According to MACE-MPA-0 (machine-learned potential), cubic La-Pd-Cu compound La2PdCu (Fm-3m, No. 225) (remark: without LO-TO splitting) has a top zone-centre optical mode of 89 1/cm.
At the r²SCAN level, zinc blende CdO (P = 6 GPa) (remark: without LO-TO splitting) shows a top zone-centre optical mode of 378 1/cm. Experimentally, CdO (rocksalt, Fm-3m) at ambient pressure has a highest zone-centre phonon of 262 cm⁻¹ (infrared measurements).
According to GGA-PBEsol, orthorhombic titanium silicide Ti2Si3 (Fdd2, No. 43) (remark: without LO-TO splitting) has a top zone-centre optical mode of 439 1/cm.
At the GGA-PBEsol level, tetragonal magnesium gold zinc selenide MgAuZn2Se4 (I-42m, No. 121) (under biaxial strain of -1.2% in the (001) plane) (remark: without LO-TO splitting) shows a top zone-centre optical mode of 291 1/cm.
At the PET-OMAD-S (machine-learned potential) level, Zn5S3SeTe (Imm2) (remark: without LO-TO splitting) shows a top zone-centre optical mode of 310 1/cm.
According to r²SCAN, tetragonal ordered MgSe0.25Te0.75 (I-42m, No. 121) (under biaxial strain of -0.8% in the (001) plane) (remark: without LO-TO splitting) has a top zone-centre optical mode of 299 1/cm.
According to GGA-PBEsol, tetragonal Ti-Ru-Ir compound Ti3Ru2Ir (P4/mmm, No. 123) (remark: without LO-TO splitting) has a top zone-centre optical mode of 314 1/cm.
According to GGA-PBEsol, hexagonal Mg-Sn compound MgSn5 (P-62m, No. 189) (uniaxial [0001] strain of +0.75%) (remark: without LO-TO splitting) has a top zone-centre optical mode of 152 1/cm.